| Crystal | Symmetry | Case | Method | Average volume per atom [A^3/atom] | experiment |
|---|---|---|---|---|---|
| bct In | - | - | r²SCAN | 26.3 | volume 25.49 Å³/atom (diffraction) |
| β-SrSi2 | I4_1/amd | uniaxial strain ε = -1.2% along [001] | r²SCAN | 22.6 | unstrained SrSi2 (I41/amd): volume 22.63 Å³/atom (diffraction) |